β-MnO₂ (space group P4₂/mnm, tetragonal), (001) plane strained biaxially by -2.4% / HSE06 (remark: doubtful: differences from other cells or methods may come from unequal k-meshes, smearings or other settings) / maximum spin magnetic moment on a single atom 2.484 Bohr magnetons [expt.: unstrained MnO2 (P42/mnm): ordered moment = 2.34 μB (for Mn)]
BN₂Sb (space group R3m, rhombohedral), (0001) plane strained biaxially by -1.6% / PBEsol / strain perpendicular to the (0001) plane 0.237 %